Computed values

Calculations on CGaTa₂ MAX phase with DFT-PBEsol yield an intrinsic (phonon-limited) resistivity along the easy transport direction at 300 K of 13.81 uOhm cm, a ratio of the resistivity along the least conductive direction to that along the most conductive of 3.07, a resistivity due to phonon scattering at 77 K, calculated with Ziman's formula of 2.63 uOhm cm, a temperature coefficient of the phonon-limited resistivity at 300 K of 0.39 % per K, a Drude transport lifetime τtr at T = 300 K of 11.3 fs and a PBEsol plasma energy of 4.93 eV. With DFT (r2SCAN), we obtain for AgLiSb (#216) a theoretical density of 6.06 g/cm^3, an energy above the convex hull of competing phases of 41 meV/atom, a cohesive energy of 2.63 eV per atom and a DOS at EF of 0.41 per eV per atom. Calculations on Ca₂Cd₂Mg (#127) with DFT (r2SCAN) yield a planar-surface αs of 23 %, a −ε1/ε2 at 633 nm of 1.98, a reflectance at 633 nm of 80 % and a light transmittance τv of a layer of thickness 10 nm under daylight illumination of 51 %. Calculations on NaMgSn (P63/mmc) with r²SCAN+rVV10 yield a minimum ħω_p over polarizations of 3.45 eV, a planar-surface αs of 44 %, a −ε1/ε2 at 1064 nm of 0.67, a reflectance at 1064 nm of 70 %, a light transmittance τv of a layer of thickness 10 nm under daylight illumination of 35 % and a reflectivity difference ΔR between polarisations at λ = 1064 nm of 33 points. With PET-MAD, anharmonic (SCPH), static frequency at 300 K, on a structure that the potential relaxed and DFT didn't, we obtain for AlCsF₆Mg (#74) (temperature: 300) a static-limit frequency of the softest q = 0 optical phonon at 300 K from SCPH with a machine-learned force field of 61 cm^-1. Calculations on NbSnTa (#63) (element: Sn) with r²SCAN, harmonic yield a r2SCAN-calculated lowest optical vibrational frequency at Γ (minus sign for imaginary modes) of 91 cm^-1, a r2SCAN frequency of the highest-lying Γ phonon before the LO-TO correction of 215 cm^-1, an ω_min at cell-doubling q-points (r2SCAN, negative if imaginary) of 64 cm^-1, a frequency of the most unstable phonon mode from r2SCAN (negative, or 0 if all modes are stable) of 0 cm^-1, an ω_max (r2SCAN) of 222 cm^-1 and an average phonon frequency ⟨ω⟩ calculated with r2SCAN of 151 cm^-1. Calculations on Ag₂O₈Sr₅ (#139) with DFT (r2SCAN) yield a low-frequency dielectric constant of 13.5. Calculations on lead(II) oxide (#72) with DFT (r2SCAN) yield a heat of formation of -1.23 eV per atom. Experiment gives PbO (litharge, P4/nmm) a formation enthalpy of -217.3 kJ/mol (298 K). Calculations on Cs₃Se₈Zr₄ (#160) with r²SCAN+rVV10, from the Fermi surface yield a mean intraband plasma frequency of 2.93 eV. Calculations on PtScSn (#62) with DFT (r2SCAN) yield a volume of 19.9 Å^3/atom. Measurements on PtScSn (P-62c) find a volume of 19.13 Å³/atom (diffraction). With DFT (r2SCAN), we obtain for H₂SnTa₂Ti (#47) a highest Γ-point phonon frequency without LO–TO splitting of 1610 cm^-1, a lowest optical phonon frequency of 84 cm^-1 and a H vibrational wavenumber (in phase with its own images) of 1304 cm^-1. With DFT (r2SCAN), we obtain for SrPd2Al2 (P4/nmm) a total magnetic moment per atom of 0.00 Bohr magnetons per atom. Calculations on CNZr₂ (#123) with r²SCAN+rVV10 yield a total magnetic moment per atom of 0.00 Bohr magnetons per atom. With DFT (r2SCAN), we obtain for Mo2ReAlSi3B2 (Amm2) a theoretical density of 8.00 g/cm^3, a cohesive energy of 5.76 eV per atom and a DOS at EF of 0.395 per eV per atom. Calculations on H₃LiO₅Se (#9) with DFT (r2SCAN) (remark: without LO-TO splitting) yield a maximum zone-center phonon frequency (no LO-TO splitting) of 2938 cm^-1. Calculations on Pb₄Se₂Ta (#164) with r²SCAN+rVV10 yield an ωp (maximum over directions) of 6.44 eV and a plasma frequency anisotropy (ωp,max − ωp,min) of 3.19 eV. Calculations on sodium bismuth sulfide (#66) with r²SCAN+rVV10 yield an electron effective mass m* of 0.25 mₑ. Calculations on BaCu2As2 (P4/nmm) with DFT (r2SCAN) yield a theoretical density of 6.91 g/cm^3, an energy above the convex hull of competing phases of 18 meV/atom, a cohesive energy of 3.72 eV per atom and a DOS at EF of 0.35 per eV per atom. With DFT (r2SCAN), we obtain for Pd₂PtTl₃ (#164) a total magnetic moment per atom of 0.00 Bohr magnetons per atom. Calculations on C₂N₄PdRa (#83) with DFT (r2SCAN) yield a calculated band gap Eg of 0.77 eV. With hybrid DFT (HSE06), we obtain for calcium magnesium nitride (#164) a calculated band gap Eg of 3.28 eV. Experiment gives CaMg2N2 (P-3m1) a band gap of 3.2 eV (trigonal P-3m1, powder, 300 K, diffuse reflectance). Calculations on Ga₂Na (#191) with DFT (r2SCAN) yield a heat of formation of -0.16 eV per atom. With a calculation of effective masses (r²SCAN on HSE06+D3's structure, without spin-orbit coupling), we obtain for Cd2SeBr2 (I-4m2) an avg. mh* of 1.05 mₑ, an electron density-of-states effective mass of 0.23 mₑ, an effective electron mass mn* in the direction of lowest mass of 0.22 mₑ, a maximum directional electron effective mass of 0.26 mₑ, a vertical energy gap from the conduction band edge to the next band up of 2.48 eV and a density of states effective mass of holes mdh of 2.34 mₑ. With DFT (r2SCAN), we obtain for Rh₃Te₄ (#12) a bandwidth of hyperbolic dispersion of 0.00 eV, a chroma in the L*a*b* color space of 5, a L* value of 76, a CIE a* of 2, a CIE 1976 colour parameter b* of 4 and a minimum ħω_p over polarizations of 3.05 eV.